Compound & Symmetry & Case & experiment & Method & Remark & Result \\
\hline
alpha-As2Te3 & C2/m & - & volume = 28.35 Å³/atom (300 K, diffraction) & PET-OMat-S+D3(BJ) (machine-learned potential) & - & V/N 27.6 Å³/atom \\
GeSiO$_4$ & No. 46 & - & - & DFT-LDA & - & V/N 20.4 Å³/atom \\
V$_2$NbN$_3$ & No. 174 & biaxially strained by +2.25% in the (0001) plane & - & r2SCAN meta-GGA & doubtful: the average over energy may be far from the value at the Fermi level itself, and can even change the other way & density of states N(E) averaged over approximately E$_F$ ± 0.2 eV 0.256 states/eV per atom \\
B2 WMo & - & biaxially strained by +0.75% in the (001) plane & - & PET-MAD-S 1.6 (machine-learned potential) & - & strain energy per atom 1.952 meV per atom; mean biaxial stress (tension positive) 2.661 GPa \\
Cd6S5Se & P3m1 & - & - & GGA-PBEsol & doubtful & total (electronic + ionic) dielectric constant 10.2 \\
Na$_2$NiO$_2$F & No. 164 & - & - & PBE+U & - & net magnetization 0.17 μB/atom \\
NaErS$_2$ & No. 166 & - & - & DFT-LDA & - & max. atomic spin moment m$_s$ 2.672 Bohr magnetons \\
InGa$_5$N$_6$ & No. 8 & biaxially strained by -1.5% in the (001) plane & - & GGA-PBEsol & - & V/N 11.8 Å³/atom \\
GaAl2B3Sb6 & P3m1 & - & - & r2SCAN meta-GGA & - & V/N 23.5 Å³/atom \\
ScInAlN3 & Cm & Cm order with 29% unlike pairs & - & GGA-PBEsol & doubtful: it includes the strain energy of another functional's geometry & E$_{form}$ -1.08 eV/atom \\
In$_4$GaSb$_3$N$_2$ & No. 44 & - & - & PET-MAD-S 1.6 (machine-learned potential) & - & V/N 24.2 Å³/atom \\
Sn2Ge2SSe3 & Pm & +3% biaxial strain in the (001) plane & - & rVV10 & doubtful & CBM effective mass 0.41 mₑ \\
Hf$_3$ZrSe$_8$ & No. 115 & - & - & GGA-PBEsol & - & D$_{calc}$ 7.538 g/cm3; mean nearest-neighbour distance 2.659 Å; a-axis lattice constant 4.570 Å; unit cell dimension c 13.28 Å; average nearest-neighbor distance at the 2-coordinate Se site 2.660 Å \\
W2Se3S & - & sheet, +1.2% biaxial strain in its plane & - & GGA-PBEsol & doubtful & valence band maximum below the vacuum level 5.19 eV \\
Cs2Cd3N2Se & P6/mmm & - & - & MACE-MPA-0 (machine-learned potential) & - & E$_{form}$ 0.13 eV/atom \\
SnSiO$_4$ & No. 44 & - & - & SevenNet-0+D3(BJ) (machine-learned potential) & - & frequency of the lowest Γ-point optical mode (negative values denote imaginary frequencies) -85.13 cm-1 \\
cubic perovskite PbVO$_3$ & - & under 12 GPa & PbVO3 (P4mm) at ambient pressure: volume = 13.45 Å³/atom (90 K, diffraction) & GGA-PBE & - & V/N 11.2 Å³/atom \\
GeSc$_2$TiO$_6$ & No. 146 & - & - & r2SCAN meta-GGA & doubtful & CBM effective mass 2.53 mₑ \\
AlGaB$_2$N$_4$ & No. 38 & [001] axis strained uniaxially by -1% & - & r2SCAN meta-GGA & - & V/N 8.2 Å³/atom \\
Li$_2$InAlS$_4$ & No. 82 & - & - & GGA-PBEsol & - & V/N 20.9 Å³/atom \\
NaIO2H2 & Cmcm & on the lattice of NaIO2F2 & - & GGA-PBEsol & - & CBM effective mass 0.71 mₑ \\
In$_2$GaAs$_3$ & No. 119 & biaxially strained by -0.8% in the (001) plane & - & r2SCAN+rVV10 & - & computed electronic band gap 0.00 eV \\
Pb$_2$SbTaO$_6$ & No. 225 & - & - & GGA-PBE & - & V/N 15.3 Å³/atom \\
wurtzite ZnTe & P63mc & +0.8% biaxial strain in the (0001) plane & unstrained ZnTe (P63mc): volume = 27.59 Å³/atom (diffraction) & GGA-PBE & - & V/N 29.9 Å³/atom \\